Calculated properties

Formula; Symmetry; Theory; Bulk modulus [GPa]; experiment
L12 MnNi3; -; PBEsol; 202; -
cubic Li2AgAl; #225; PBEsol; 49; -
monoclinic Al2TaNbSe8; #12; SevenNet-0 (machine-learned potential); 46; -
rhombohedral InSbSTe2; #160; SevenNet-0+D3(BJ) (machine-learned potential); 42; -
orthorhombic BiSbO2S2; #65; MACE-MPA-0 (machine-learned potential); 71; -
orthorhombic Mg2SeTe; #31; PBEsol+D3; 45; -
trigonal Hg2MgTe3; #156; AM05; 38; -
trigonal Hg2Zn2S3Se; #156; revPBE+D3(BJ); 61; -
Cs2PbSe3; C2/m; MACE-MPA-0+D3(BJ) (machine-learned potential); 15; -
open-framework Si (Si24); -; PET-OMAD-S (machine-learned potential); 78; bulk modulus = 91 GPa (powder, synchrotron X-ray diffraction in a diamond anvil cell)
SnSi5N8; R-3m; PET-OMat-S (machine-learned potential); 253; -
PbSi2C3; P63mc; PET-OMat-S (machine-learned potential); 151; -